According to r²SCAN+U, Cr2VO5 [P-1] has a ΔH<sub>f</sub> of -2.40 eV/atom. According to r2SCAN, GeRuO<sub>4</sub> [No. 65] (non-spin-polarized) has a theoretical density of 6.59 g/cm3, an atomisation energy per atom of 4.97 eV/atom and an electronic DOS g(E<sub>F</sub>) of 0.382 per eV per atom. According to r2SCAN, U2Ir3Zn [P63/mmc] has a net magnetic moment μ of 0.69 μB per atom. At the r2SCAN level, the (110) surface of SrV4N4 [I4/m] shows a work function of 1.67 eV. At the r2SCAN level, the (10-17) surface of Mn2Fe2Co [R3m] shows a surface energy σ of 2.31 J m-2. At the r²SCAN+rVV10 level, Cu<sub>2</sub>SiO<sub>3</sub>(SeO<sub>3</sub>) [No. 2] shows a ΔH<sub>f</sub> of -1.45 eV/atom. At the r²SCAN+DMFT at 600 K with a fixed double counting, paramagnetic level, LaFeGeSi [No. 63] (double counting: fixed, bands: r2scan, kelvin: 600) shows a DMFT gap in the paramagnetic phase of 0.0 eV, a maximum single-axis long-lived local moment of the paramagnetic phase from DMFT of 1.49 Bohr magnetons and a highest DMFT-calculated instantaneous local moment along the quantization axis of 2.22 Bohr magnetons. At the PBEsol level, MgZn<sub>3</sub>S<sub>4</sub> [No. 5] shows a compression modulus of 84 GPa. At the r2SCAN level, Mg<sub>2</sub>Ta<sub>2</sub>O<sub>5</sub> [No. 2] shows a theoretical density of 8.06 g/cm3 and an energy relative to competing phases of 110 meV atom⁻¹. At the r2SCAN level, Ca<sub>4</sub>VO<sub>5</sub> [No. 12] shows a V/N of 12.8 Å3/atom. According to r²SCAN+U, Zn<sub>2</sub>Co<sub>2</sub>FeO<sub>5</sub> [No. 5] has a ΔH<sub>f</sub> of -1.44 eV/atom. At the r2SCAN level, NiGe<sub>6</sub> [No. 166] shows a theoretical density of 5.78 g/cm3, an energy relative to competing phases of 108 meV atom⁻¹, an atomisation energy per atom of 3.96 eV/atom and an electronic DOS g(E<sub>F</sub>) of 0.19 per eV per atom. At the r2SCAN level, monostrontium ruthenate [No. 194] shows a shear elastic modulus of 52 GPa and a Young's modulus E of 137 GPa. As measured, SrRuO3 (Pnma) has a shear modulus of 60.1 GPa (sound velocities) and a Young's modulus of 161 GPa (sound velocities). According to r2SCAN, Na2NiH6 [Fm-3m] has a net magnetic moment μ of 0.00 μB per atom. At the r2SCAN level, ZrRh<sub>4</sub>In<sub>3</sub> [No. 139] shows a V/N of 16.7 Å3/atom. At the r2SCAN level, In2NbO5 [Cm] shows a V/N of 13.7 Å3/atom. At the r2SCAN level, BaCoGaN<sub>2</sub> [No. 14] shows a net magnetic moment μ of 0.40 μB per atom. According to r²SCAN+U, LiCr<sub>2</sub>NbVO<sub>8</sub> [No. 9] has a theoretical density of 4.31 g/cm3 and an energy relative to competing phases of 119 meV atom⁻¹. At the PBEsol+DMFT at 600 K level, Pr<sub>3</sub>CoO<sub>6</sub> [No. 36] (double counting: following, kelvin: 600) (remark: 4f levels left out) shows a magnetic-ion contribution to the states at the poorer edge of that gap of 80 %. According to r2SCAN, Sr<sub>3</sub>YFeN<sub>4</sub> [No. 2] has a maximum local magnetic moment of 1.82 Bohr magnetons, a spontaneous magnetization of 0.15 T, an absolute value of the spin polarization at E<sub>F</sub> of 44 % and an energy by which FM order is favored over the best competing order of 6 meV per magnetic atom. According to r2SCAN, Ti<sub>9</sub>In<sub>3</sub>O<sub>2</sub>(001) [No. 12] has a surface energy σ of 1.52 J m-2. At the r2SCAN level, ThFe4Si [P3m1] shows a theoretical density of 8.70 g/cm3, an energy relative to competing phases of 114 meV atom⁻¹, an atomisation energy per atom of 5.02 eV/atom and an electronic DOS g(E<sub>F</sub>) of 0.77 per eV per atom. At the r²SCAN+rVV10 level, Ga<sub>5</sub>BiP<sub>4</sub> [No. 29] shows a net magnetic moment μ of 0.00 μB per atom. According to r²SCAN+rVV10, Sc<sub>3</sub>InSe<sub>4</sub> [No. 6] has a net magnetic moment μ of 0.00 μB per atom.